Computed values

fluorite-type lanthanum dihydride, +2% biaxial strain parallel to (110) | HSE06 | average volume per atom 15.5 Å³/atom [experiment: unstrained LaH2 (Fm-3m): volume 15.17 Å³/atom (diffraction)]
tetragonal BaWS4 [I4_1/a] | r2SCAN | ε∞ (isotropic average) 5.138 | long-wavelength index of refraction (isotropic average) 2.267
orthorhombic Zr3SnO8 [Immm] | PET-OMAD-S (machine-learned potential) | highest phonon frequency at q = 0 for the cell used in the calculation 742.2 cm^-1 | SnO2–ZrO2 mixing energy (P42/mnm endmembers as reference) 17.70 meV/atom
CaAuAs [P-6m2], +1.5% uniaxial strain along [1-100] | optPBE-vdW | calculated energy gap 0.00 eV
tetragonal CdAs2 (cadmium diarsenide) [I4_122], -1.5% [110] uniaxial strain | LDA | lowest ω_opt(Γ) (< 0 if imaginary) 48.45 cm^-1
orthorhombic Zr4CN [Cmmm] | PET-OMAD-S (machine-learned potential) | average volume per atom 16.1 Å³/atom
cubic Cs2NaIrCl6 [Fm-3m] | rev-vdW-DF2 | average volume per atom 27.3 Å³/atom
tetragonal Ir2InSn [P4/mmm] | LDA | average volume per atom 16.5 Å³/atom